Calculated properties

## rhombohedral WHfLi2O6 (space group R3)
HSEsol results
calculated VBM–CBM gap: 4.4 eV

## monoclinic GaInSb2 (space group Cm)
DFT (PBEsol) results
a: 6.311 Å
unit-cell edge length b: 5.711 Å
c-axis lattice parameter: 6.240 Å
ρ: 7.214 g/cc
mean nearest-neighbour distance: 2.844 Å
conventional unit-cell parameter β: 118.8 degrees

## orthorhombic InCuAg2 (space group Pmn21)
r2SCAN meta-GGA results
ρ: 9.671 g/cc
mean nearest-neighbour distance: 2.823 Å
a: 4.627 Å
unit-cell edge length b: 5.018 Å
c-axis lattice parameter: 5.829 Å
mean distance between the indium site and the 12 closest atoms: 2.887 Å

## cubic Ge3N4 (space group I-43d)
DFT-LDA results
remark: doubtful
ΔEf: -0.3 eV/atom
experimental value: Ge3N4 (phase not stated): formation enthalpy = -68.2 kJ/mol, or -0.101 eV/atom (298 K)

## hexagonal VWS2Se2 (space group P-6m2)
PET-OMat-S (machine-learned potential) results
remark: doubtful: it includes the strain energy of another functional's geometry
ΔEf: -0.7 eV/atom

## monoclinic Nb2Ta2AsP3 (space group C2), +2% uniaxial strain along [100]
r2SCAN meta-GGA results
strain energy: 7.263 meV per atom
σ (uniaxial, tension positive): 7.169 GPa

## AuHO (space group Aem2), -1.6% biaxial strain in the (100) plane
PBE+D3(BJ) results
remark: doubtful: the gap is so narrow that the bands may be inverted
conduction-band effective mass: 0.67 m_0

## TiHf2S6, sheet
RPBE results
calculated Eg^dir: 0.622 eV

## monoclinic GeSi2O6 (space group C2), +1% biaxial strain in the (001) plane, other dimensions held
DFT (PBE) results
mean nearest-neighbour distance: 1.645 Å
minimum first-shell coordination distance d_min of Ge: 1.753 Å
longest Ge–neighbour distance in the first coordination sphere: 1.755 Å

## monoclinic InSc3O6 (space group Pc)
SevenNet-0+D3(BJ) (machine-learned potential) results
lowest optical-branch frequency at the BZ center (negative for an imaginary mode): 102.5 1/cm

## rhombohedral Al8C3N4 (space group R-3m), at 5 GPa
DFT (PBEsol) results
mean density of states in a window of roughly ±0.4 eV centred on EF: 0.094 states/eV per atom

## tetragonal Ti2ZrBa3O9 (space group P4mm), +2.4% uniaxial strain along [100]
rigid-ion Morse (force field) results
V/N: 14 Å^3/atom

## hexagonal ZrN (space group P63/mmc), -3% biaxial strain in the (0001) plane
DFT (PBEsol) results
V/N: 11 Å^3/atom
experimental value: unstrained ZrN (Fm-3m): volume = 11.99 Å³/atom (diffraction)

## tetragonal MoW3O12 (space group P4)
SCAN results
remark: doubtful
hole effective mass (harmonic mean over directions): 1.776 m_0

## orthorhombic PbBaO2 (space group Pma2), +2% uniaxial strain along [100]
rev-vdW-DF2 results
a: 5.346 Å
unit-cell edge length b: 5.563 Å
c-axis lattice parameter: 5.422 Å
ρ: 7.754 g/cc
mean nearest-neighbour distance: 2.360 Å
minimum first-shell coordination distance d_min of O: 2.245 Å

## monoclinic SnPbO2 (space group P21/m)
HSE06@PBE results
calculated VBM–CBM gap: 1.1 eV